Calculations on Rb2AgInCl6 double perovskite ((001) in-plane biaxial strain of -1.5%) with DFT-r2SCAN yield a mean electron effective mass of 0.30 electron masses.
With DFT-PBEsol, we obtain for In5GaPAs5 (#8) a lattice constant a of 15.69 Å, a lattice constant b of 4.223 Å, a lattice constant c of 10.08 Å, a density of 5.424 g/cm³, a mean distance to the nearest neighbour of 2.551 Å and a β of the conventional cell of 105.7 °.
Calculations on Na5AuSb2 (sodium gold antimonide) (#166) with MACE-MPA-0 (machine-learned potential) yield an elastic constant C44 of 3.35 GPa and a Poisson's ratio (Hill average) of 0.350.
With DFT-r2SCAN, we obtain for Sr2HfMnO6 (Fm-3m) a largest spin moment on one atom of 2.800 μB.
Calculations on SnGeSi2O8 (#143) (at 6 GPa) with DFT-r2SCAN yield a change in volume of -11.57 %.
Calculations on Ge2HfTiO6 (#225) with DFT-PBE (remark: doubtful) yield a hole mass (harmonic mean over directions) of 1.535 m_e.
With DFT-PBEsol, we obtain for CaRu2SnO6 (calcium ruthenium tin oxide) (#155) (remark: doubtful: it includes the strain energy of another functional's geometry) a formation energy of -1.43 eV per atom.
Calculations on SiGe (#194) with DFT (LDA) yield a volume of 17.4 Å³ per atom.
Calculations on Sc2GeSiO7 (Cm) (+2.4% biaxial strain in the (010) plane) with rigid-ion Morse (force field) yield an energy relative to the unstrained cell of 9.204 meV/atom and a mean in-plane stress, positive in tension of 5.022 GPa.
Calculations on KLaHf2O6 (Amm2) with DFT-r2SCAN yield a formation energy of -3.54 eV per atom.
Calculations on Al3P2As (I-4m2) with MS2 yield a computed band gap of 1.83 eV.
Calculations on LiTaO3 (lithium tantalum oxide) (#63) with SevenNet-l3i5+D3(BJ) (machine-learned potential) yield a formation energy of -2.55 eV per atom. In the lab, LiTaO3 (hexagonal, R3c) shows a formation enthalpy of -1419.2 kJ/mol (298 K).
With r2SCAN+rVV10, we obtain for RuSi2 (ruthenium silicide) (#225) a volume of 14.9 Å³ per atom.
Calculations on TaNbRh6 (P4/mmm) with DFT-PBEsol yield a computed band gap of 0.00 eV.
With DFT (LDA), we obtain for intermetallic AgAu7 (#225) a computed band gap of 0.00 eV.
Calculations on Pt3NiGe2Si2 (Pm) (+2.4% uniaxial strain along [001], other dimensions held) with DFT-r2SCAN yield a density of states within about 0.4 eV of the Fermi level of 0.299 states/eV per atom, an energy relative to the unstrained cell of 5.943 meV/atom and a uniaxial stress, positive in tension of 5.029 GPa.
With DFT-PBE, we obtain for CuCrS2 (copper chromium sulfide) (#166) a largest spin moment on one atom of 2.964 μB. In the lab, CuCrS2 (R3m) shows an ordered moment of 2.37 μB (for Cr, by neutron diffraction).
Calculations on InGaN2 (indium gallium nitride) (#115) with PET-OMAD-S (machine-learned potential) yield a shear modulus (Hill average) of 69.92 GPa, a Young's modulus (Hill average) of 181.8 GPa, an elastic constant C11 of 266.8 GPa, an elastic constant C12 of 61.66 GPa, an elastic constant C13 of 123.6 GPa and an elastic constant C33 of 216.5 GPa.
With PBE+D3(BJ), we obtain for ZrPCl (P3m1) a lattice constant a of 3.662 Å, a lattice constant c of 5.921 Å, a density of 3.807 g/cm³, a mean distance to the nearest neighbour of 2.575 Å, a shortest distance from Zr to its first shell of neighbours of 2.504 Å and a longest distance from Zr to its first shell of neighbours of 2.718 Å.
With DFT-PBE, we obtain for In2CN (P4/mmm) a density of states within about 0.2 eV of the Fermi level of 0.479 states/eV per atom and a mean Fermi velocity of 4.951 10⁵ m/s.
Calculations on Se3Cl2 (#14) (+1.2% axial strain in the [100] direction) with SCAN yield a computed band gap of 1.86 eV.
With DFT-PBEsol, we obtain for Ca2TiGeP4 (#82) a computed band gap of 0.00 eV.
With PW91, we obtain for B3 AlSb ((001) in-plane biaxial strain of +2%) (remark: doubtful: the result may have an error that comes from the set-up or the analysis) a mean electron effective mass of 0.32 electron masses. Experiment gives unstrained AlSb (F-43m) an electron mass of 0.39 m_e (300 K).
With HSE06@PBE, we obtain for Rb2CdSe2O6 (#166) a computed smallest direct gap of 5.692 eV. Experiment gives it a band gap of 4.75 eV (powder, UV-vis diffuse reflectance).
Calculations on RuCoNiGe6 (ruthenium cobalt nickel germanide) (#44) with PET-OMat-S (machine-learned potential) yield a formation energy of -0.13 eV per atom.
With GW (G0W0 from PBE), we obtain for SrTiO3 (strontium titanium oxide) (#38) a computed band gap of 3.41 eV. When SrTiO3 (perovskite, Pm-3m) is measured, the band gap is 3.25 eV (ellipsometry).
Calculations on AgFeC2O6 (#148) (-3% axial strain in the [0001] direction) with DFT-PBE (remark: not the ground state) yield a volume of 11.1 Å³ per atom.
With DFT-PBEsol, we obtain for Mo2S3Se (#156) ((0001) in-plane biaxial strain of +1.5%) a mean electron effective mass of 0.62 electron masses.
With DFT-PBEsol, we obtain for ZrNi6Si6 (zirconium nickel silicide) (#191) (+0.75% axial strain in the [0001] direction) a density of states within about 0.4 eV of the Fermi level of 0.577 states/eV per atom, an energy relative to the unstrained cell of 0.895 meV/atom and a uniaxial stress, positive in tension of 2.955 GPa.
With DFT-PBE, we obtain for SiGe5N8 (#82) ((001) in-plane biaxial strain of -2%) (remark: doubtful) a hole mass (harmonic mean over directions) of 1.645 m_e.
Calculations on HfMoP2 (hafnium molybdenum phosphide) (#44) (-0.8% axial strain in the [001] direction) with DFT-PBEsol yield a volume of 15.7 Å³ per atom.
Calculations on SnGe (P63mc) (+1.6% uniaxial strain along [11-20], other dimensions held) with GFN1-xTB (tight binding) yield a lowest optical phonon at the zone centre (negative if imaginary) of 29.96 cm⁻¹.